Na3Pr(BO3)2 (P21/c): calculated and measured properties

Volume. Measurements give 12.51 Å³/atom (293 K, diffraction). Calculations give 12.42 Å³/atom with r2SCAN meta-GGA.